Simulation summary

When Ir2LaB2N [No. 139] (uniaxial strain ∥ [001]: +1.6%) is calculated with SevenNet-0 (machine-learned potential) (remark: without LO-TO splitting), the maximum zone-center phonon frequency (no LO-TO splitting) is 714 1/cm.
When Ca2Zn2GeSn [P-6m2] is calculated with optB88-vdW (remark: without LO-TO splitting), the maximum zone-center phonon frequency (no LO-TO splitting) is 222 1/cm.
We ran DFT-PBEsol on ScPtPd2 [P4/mmm] (at 10 GPa) (remark: without LO-TO splitting) and found that its maximum zone-center phonon frequency (no LO-TO splitting) is 248 1/cm.
When GaBP2 [No. 156] (uniaxial strain ∥ [1-100]: -1%) is calculated with DFT-r2SCAN (remark: without LO-TO splitting), the maximum zone-center phonon frequency (no LO-TO splitting) is 715 1/cm.
When InIr3 [No. 139] is calculated with DFT-PBEsol (remark: without LO-TO splitting), the maximum zone-center phonon frequency (no LO-TO splitting) is 213 1/cm.
When Ru5Ta [No. 189] is calculated with DFT-r2SCAN (remark: without LO-TO splitting), the maximum zone-center phonon frequency (no LO-TO splitting) is 223 1/cm.
When Hf3SiO8 [No. 215] is calculated with PET-OMAD-S (machine-learned potential) (remark: without LO-TO splitting), the maximum zone-center phonon frequency (no LO-TO splitting) is 813 1/cm.
We ran DFT-PBEsol on B4N2PAs [P3m1] (at 3 GPa) (remark: without LO-TO splitting) and found that its maximum zone-center phonon frequency (no LO-TO splitting) is 993 1/cm.
We ran DFT-PBEsol on LaLiSTe [R-3m] (-0.75% biaxial strain in the (10-10) plane) (remark: without LO-TO splitting) and found that its maximum zone-center phonon frequency (no LO-TO splitting) is 311 1/cm.
When Co5Ni [P4/mmm] is calculated with DFT-r2SCAN (remark: without LO-TO splitting), the maximum zone-center phonon frequency (no LO-TO splitting) is 275 1/cm.
We ran PET-MAD-S 1.6 (machine-learned potential) on Al2PtV [No. 123] (remark: without LO-TO splitting) and found that its maximum zone-center phonon frequency (no LO-TO splitting) is 375 1/cm.
We ran HISS on SnAuCu [No. 107] (remark: without LO-TO splitting) and found that its maximum zone-center phonon frequency (no LO-TO splitting) is 186 1/cm.
When Zn2YSi [No. 38] is calculated with PET-OMat-S (machine-learned potential) (remark: without LO-TO splitting), the maximum zone-center phonon frequency (no LO-TO splitting) is 343 1/cm.
We ran DFT-HSE06 on MnInAl2 [I4/mmm] (remark: doubtful; without LO-TO splitting) and found that its maximum zone-center phonon frequency (no LO-TO splitting) is 237 1/cm.
We ran DFT-PBEsol on ordered CdGeAs0.5PSb0.5 [No. 5] (remark: without LO-TO splitting) and found that its maximum zone-center phonon frequency (no LO-TO splitting) is 337 1/cm.
We ran PET-OMAD-S+D3(BJ) (machine-learned potential) on CdI2-type silicon disulfide (+2.25% uniaxial deformation along [11-20], cell otherwise fixed) (remark: without LO-TO splitting) and found that its maximum zone-center phonon frequency (no LO-TO splitting) is 568 1/cm. Experimentally, unstrained SiS2 (bulk chain structure of edge-sharing tetrahedra, Ibam) has a highest zone-centre phonon of 630 cm⁻¹ (Raman).
When SbN9 [No. 148] (at 2 GPa) is calculated with PET-OMat-S+D3(BJ) (machine-learned potential) (remark: without LO-TO splitting), the maximum zone-center phonon frequency (no LO-TO splitting) is 2268 1/cm.
We ran DFT-PBEsol on copper gallium sulfide [No. 9] (remark: doubtful: it relaxed to a cell whose proportions differ from the given one's by over 8%; without LO-TO splitting) and found that its maximum zone-center phonon frequency (no LO-TO splitting) is 355 1/cm. Measurements on CuGaS2 (chalcopyrite, I-42d) find a highest zone-centre phonon of 372 cm⁻¹ (Raman spectroscopy).
We ran DFT (LDA) on Zn3Mo [No. 123] (remark: without LO-TO splitting) and found that its maximum zone-center phonon frequency (no LO-TO splitting) is 254 1/cm.
We ran DFT-PBEsol on Sb4AlNAs4 [I-4] (+0.5% uniaxial strain along [110]) (remark: without LO-TO splitting) and found that its maximum zone-center phonon frequency (no LO-TO splitting) is 382 1/cm.
We ran EAM (force field) on AlAg5 [No. 123] (at 3 GPa) (remark: without LO-TO splitting) and found that its maximum zone-center phonon frequency (no LO-TO splitting) is 264 1/cm.
We ran PET-OMAD-S (machine-learned potential) on ordered PbZnSe1.5Te0.5 [No. 160] (lattice parameters set to Cd2Zn2Se3Te values) (remark: without LO-TO splitting) and found that its maximum zone-center phonon frequency (no LO-TO splitting) is 260 1/cm.
We ran DFT-r2SCAN on CsMg4Sb3 [P4/mmm] (at 2 GPa) (remark: without LO-TO splitting) and found that its maximum zone-center phonon frequency (no LO-TO splitting) is 289 1/cm.
We ran r2SCAN+D3(BJ) on SnPtS2Se2 [C2/m] (remark: without LO-TO splitting) and found that its maximum zone-center phonon frequency (no LO-TO splitting) is 327 1/cm.